Simulation summary

According to SCAN, FrPtF6 (space group R-3m) (+1% biaxial strain in the (0001) plane) has a DOS near EF (about ±0.2 eV) of 1.672 states/eV per atom.
According to EAM (force field), Ta2W2Mo (space group I4mm) (+1% uniaxial strain along [100]) (remark: without LO-TO splitting) has a highest-frequency Γ mode without LO–TO splitting of 202 cm-1.
According to MACE-MPA-0 (machine-learned potential), Sr8Pt2PdAu (space group P-1) has a B0 of 16 GPa.
According to PBEsol+D3(BJ), RbBeCl3 (space group Cmc21) has a computed lowest direct bandgap of 5.354 eV.
According to CAM-B3LYP, CsAuF6 (space group R-3m) (remark: without LO-TO splitting) has a highest-frequency Γ mode without LO–TO splitting of 648 cm-1. As measured, CsAuF6 (R-3) has a highest zone-centre phonon of 640 cm⁻¹ (powder, infrared absorption).
According to evGW@r2SCAN, Mg2GeSiAs4 (space group I-4) has a computed lowest direct bandgap of 1.987 eV.
According to DFT-r2SCAN, Ca2Cu4Te3Se (space group Cm) has a ΔEf of -0.78 eV/atom.
At the DFT-PBEsol level, Ag4Ge2S2Te3Se (space group P1) shows a ΔEf of -0.09 eV/atom.